Computed values

Ca4Mn4P4CN3 [I4mm]; GGA-PBEsol; elastic constant C13 79.50 GPa; elastic constant C33 267.0 GPa; elastic constant C44 72.87 GPa; largest on-site spin moment 1.277 μ_B; νH 0.270; polycrystalline longitudinal elastic wave velocity vl 7.220 km s⁻¹
Rb2AgCuTe2 [No. 187]; GGA-PBEsol; elastic constant C13 11.21 GPa; elastic constant C33 32.22 GPa; elastic constant C44 12.62 GPa; νH 0.259; polycrystalline longitudinal elastic wave velocity vl 3.159 km s⁻¹; polycrystalline transverse sound velocity 1.802 km s⁻¹
Fe3Co4Si [No. 139]; GGA-PBEsol; elastic constant C13 202.5 GPa; elastic constant C33 288.4 GPa; elastic constant C44 157.7 GPa; largest on-site spin moment 2.726 μ_B; νH 0.315; polycrystalline longitudinal elastic wave velocity vl 6.417 km s⁻¹
Ca3SeTe2 [No. 164]; r²SCAN; elastic constant C13 28.03 GPa; elastic constant C33 74.39 GPa; elastic constant C44 34.88 GPa; νH 0.227; polycrystalline longitudinal elastic wave velocity vl 4.444 km s⁻¹; polycrystalline transverse sound velocity 2.641 km s⁻¹
Ga3Al3P4As2 [No. 156]; r²SCAN; elastic constant C13 39.41 GPa; elastic constant C33 172.8 GPa; elastic constant C44 45.48 GPa; νH 0.244; estimated Vickers hardness (empirical correlation) 7.791 GPa; polycrystalline longitudinal elastic wave velocity vl 6.431 km s⁻¹
Fe6AlSi [P4/mmm]; GGA-PBEsol; elastic constant C13 179.2 GPa; elastic constant C33 232.8 GPa; elastic constant C44 142.5 GPa; largest on-site spin moment 2.324 μ_B; νH 0.333
Co2B [No. 140]; HSE; elastic constant C13 194.6 GPa; elastic constant C33 358.5 GPa; elastic constant C44 135.7 GPa; largest on-site spin moment 1.664 μ_B; νH 0.292; polycrystalline longitudinal elastic wave velocity vl 7.271 km s⁻¹ [experimental value: ordered moment 0.8 μB (tetragonal CuAl2-type, for Co)]
CsIrS2 [No. 194]; BEEF-vdW; elastic constant C13 34.32 GPa; elastic constant C33 91.38 GPa; elastic constant C44 31.54 GPa; νH 0.254; polycrystalline longitudinal elastic wave velocity vl 4.090 km s⁻¹; polycrystalline transverse sound velocity 2.349 km s⁻¹
EuRuAs [No. 129]; rVV10; elastic constant C13 49.15 GPa; elastic constant C33 86.88 GPa; elastic constant C44 34.60 GPa; largest on-site spin moment 6.888 μ_B; νH 0.258; polycrystalline longitudinal elastic wave velocity vl 3.902 km s⁻¹
Cs2Li4ReO6 [P-3m1]; GGA-PBEsol; elastic constant C13 23.14 GPa; elastic constant C33 122.9 GPa; elastic constant C44 23.90 GPa; νH 0.260; polycrystalline longitudinal elastic wave velocity vl 4.330 km s⁻¹; polycrystalline transverse sound velocity 2.467 km s⁻¹
ScSbSeTe2 [No. 160]; r2SCAN+D3(BJ); elastic constant C13 17.76 GPa; elastic constant C33 50.44 GPa; elastic constant C44 20.48 GPa; νH 0.234
MgScTa [I4mm]; r²SCAN; elastic constant C13 41.10 GPa; elastic constant C33 138.4 GPa; elastic constant C44 52.25 GPa; νH 0.292; polycrystalline longitudinal elastic wave velocity vl 4.389 km s⁻¹; polycrystalline transverse sound velocity 2.380 km s⁻¹
GdPt3Ge [No. 99]; r²SCAN; elastic constant C13 90.08 GPa; elastic constant C33 201.0 GPa; elastic constant C44 40.44 GPa; largest on-site spin moment 7.061 μ_B; νH 0.317; polycrystalline longitudinal elastic wave velocity vl 3.765 km s⁻¹
BaSn3O4 [No. 190]; GGA-PBEsol; elastic constant C13 21.19 GPa; elastic constant C33 128.8 GPa; elastic constant C44 32.36 GPa; νH 0.276; polycrystalline longitudinal elastic wave velocity vl 3.409 km s⁻¹; polycrystalline transverse sound velocity 1.895 km s⁻¹
ordered Ba0.5Sr0.5Cd [No. 160], at the lattice parameters of BaSrZn2; GGA-PBEsol; elastic constant C13 25.37 GPa; elastic constant C33 23.57 GPa; elastic constant C44 4.46 GPa; νH 0.441; polycrystalline longitudinal elastic wave velocity vl 2.543 km s⁻¹; polycrystalline transverse sound velocity 0.826 km s⁻¹
TaHg3 [No. 187]; GGA-PBEsol; elastic constant C13 83.48 GPa; elastic constant C33 162.9 GPa; elastic constant C44 31.97 GPa; νH 0.370; polycrystalline longitudinal elastic wave velocity vl 3.074 km s⁻¹; polycrystalline transverse sound velocity 1.396 km s⁻¹
ordered Ga0.25Al0.75P0.75Sb0.25 [No. 160]; HSE; elastic constant C13 40.41 GPa; elastic constant C33 157.1 GPa; elastic constant C44 41.28 GPa; νH 0.255; estimated Vickers hardness (empirical correlation) 6.960 GPa; polycrystalline longitudinal elastic wave velocity vl 6.445 km s⁻¹
V3In [No. 123]; vdW-DF2; elastic constant C13 85.62 GPa; elastic constant C33 154.9 GPa; elastic constant C44 61.24 GPa; νH 0.290; polycrystalline longitudinal elastic wave velocity vl 5.342 km s⁻¹; polycrystalline transverse sound velocity 2.904 km s⁻¹
CuGa2PS2 [No. 119]; GGA-PBEsol; elastic constant C13 67.99 GPa; elastic constant C33 121.2 GPa; elastic constant C44 54.11 GPa; νH 0.293; polycrystalline longitudinal elastic wave velocity vl 5.695 km s⁻¹; polycrystalline transverse sound velocity 3.081 km s⁻¹
ordered Sr0.75Ca0.25S [No. 123]; GGA-PBEsol; elastic constant C13 19.60 GPa; elastic constant C33 126.3 GPa; elastic constant C44 27.25 GPa; νH 0.233; polycrystalline longitudinal elastic wave velocity vl 5.430 km s⁻¹; polycrystalline transverse sound velocity 3.203 km s⁻¹
VMoCo8 [No. 83]; r²SCAN (remark: doubtful); elastic constant C13 168.5 GPa; elastic constant C33 278.3 GPa; elastic constant C44 167.7 GPa; largest on-site spin moment 1.741 μ_B; νH 0.279; polycrystalline longitudinal elastic wave velocity vl 6.144 km s⁻¹
Ta2Ag9Ni [P4/mmm], on the lattice of Ta2Pt9Ni; GGA-PBEsol; elastic constant C13 224.6 GPa; elastic constant C33 239.6 GPa; elastic constant C44 75.66 GPa; νH 0.435
InAl5As3P3 [P3m1]; GGA-PBEsol; elastic constant C13 40.87 GPa; elastic constant C33 147.2 GPa; elastic constant C44 34.08 GPa; νH 0.278; estimated Vickers hardness (empirical correlation) 5.943 GPa; polycrystalline longitudinal elastic wave velocity vl 6.051 km s⁻¹
U2Nb [No. 191]; GGA-PBEsol; elastic constant C13 72.78 GPa; elastic constant C33 341.5 GPa; elastic constant C44 107.8 GPa; νH 0.213; polycrystalline longitudinal elastic wave velocity vl 4.318 km s⁻¹; polycrystalline transverse sound velocity 2.607 km s⁻¹
TiPd2In [P4/mmm]; HSE; elastic constant C13 109.8 GPa; elastic constant C33 174.9 GPa; elastic constant C44 51.09 GPa; νH 0.343
RuNi6Cu [No. 123]; r²SCAN; elastic constant C13 183.2 GPa; elastic constant C33 278.1 GPa; elastic constant C44 139.0 GPa; largest on-site spin moment 1.645 μ_B; νH 0.310; polycrystalline longitudinal elastic wave velocity vl 5.884 km s⁻¹
FrAg3S2 [No. 164]; vdW-DF2 (remark: doubtful: it relaxed to a cell whose proportions differ from the given one's by over 8%); elastic constant C13 9.33 GPa; elastic constant C33 9.89 GPa; elastic constant C44 8.55 GPa; νH 0.296; polycrystalline longitudinal elastic wave velocity vl 1.940 km s⁻¹; polycrystalline transverse sound velocity 1.044 km s⁻¹
ordered Mg0.5Cd0.5Te [No. 123]; r²SCAN; elastic constant C13 33.64 GPa; elastic constant C33 89.68 GPa; elastic constant C44 26.88 GPa; νH 0.276; polycrystalline longitudinal elastic wave velocity vl 3.858 km s⁻¹; polycrystalline transverse sound velocity 2.144 km s⁻¹
MgHgCdS3 [P3m1]; GGA-PBEsol; elastic constant C13 42.33 GPa; elastic constant C33 92.28 GPa; elastic constant C44 14.35 GPa; νH 0.371; polycrystalline longitudinal elastic wave velocity vl 4.075 km s⁻¹; polycrystalline transverse sound velocity 1.846 km s⁻¹
Co7Ni2 [No. 162]; GGA-PBEsol; elastic constant C13 126.2 GPa; elastic constant C33 474.0 GPa; elastic constant C44 103.7 GPa; largest on-site spin moment 1.710 μ_B; νH 0.287; polycrystalline longitudinal elastic wave velocity vl 6.525 km s⁻¹
CuLi2IrH6 [P-3m1]; DFT-LDA; elastic constant C13 0.72 GPa; elastic constant C33 254.1 GPa; elastic constant C44 0.70 GPa; νH 0.327
MnFe8Pt3Pd4 [No. 99], at the lattice parameters of MnFe8Co3Pd4; GGA-PBEsol; elastic constant C13 262.1 GPa; elastic constant C33 396.1 GPa; elastic constant C44 184.7 GPa; largest on-site spin moment 2.844 μ_B; νH 0.316; polycrystalline longitudinal elastic wave velocity vl 5.962 km s⁻¹